C14H20Cl2N4O4 (P-1): calculated and measured properties

### Volume
| source | value | notes |
|---|---|---|
| r2SCAN+rVV10 | 9.51 Å³/atom | calculated |
| lab | 10.38 Å³/atom | 294 K, diffraction |